Calculations on diyttrium triselenide [R-3c, #167] with SOGGA yield a bulk elastic modulus of 65 GPa.

With GW (G₀W₀@r2SCAN), we obtain for cubic trihafnium tetranitride a theoretical min. direct gap of 1.630 eV. Experiment gives it a band gap of 1.8 eV (at an unstated temperature, by x-ray absorption and emission).

With r2SCAN, we obtain for PbHg4S3Se2 [C2/m] (on the lattice of PbCd4S3Se2) an average DOS within approximately ±0.2 eV of the Fermi level of 0.105 states/eV per atom.

Calculations on Na2BaPtO4 [I-4m2, #119] with HSE06 yield an atomic volume of 15.3 Å³/atom.

Calculations on Cs2TlCl3 [Immm, #71] (+1.5% biaxial strain parallel to (001), zero out-of-plane strain) with HSE06 yield a theoretical E_gap of 5.01 eV.

With r2SCAN, we obtain for PbGaAlSe4 [P4/nbm] a formation enthalpy of -0.82 eV per atom.

Calculations on plumbic oxide [C2/m, #12] (at 6 GPa) with PBEsol (remark: without LO-TO splitting) yield an ω_max(Γ) of 634 1/cm. As measured, PbO2 (P42/mnm) at ambient pressure has a highest zone-centre phonon of 653 cm⁻¹ (Raman).

Calculations on Pt3CuAl2 [P3m1, #156] with PBEsol yield a bulk elastic modulus of 181 GPa.

With r2SCAN, we obtain for Ca3Al4Zn2 [P-62m] a D_calc of 3.065 g/cm³, a mean nearest-neighbour (NN) spacing of 2.863 Å, an a-axis lattice constant of 7.283 Å, a lattice constant c of 4.233 Å and an average Zn-site bond length (9 nearest neighbors) of 2.967 Å.

With HSE06, we obtain for BaMgOPo [P63mc, #186] (biaxially strained by +3% in the (0001) plane) a lowest ω_opt(Γ) (< 0 if imaginary) of 35.44 1/cm.

With r2SCAN+SOC, we obtain for KAg2YCl6 [R-3, #148] a formation enthalpy of -1.77 eV per atom.

With r2SCAN, we obtain for CsInSe2 [I-4m2, #119] a formation enthalpy of -1.10 eV per atom.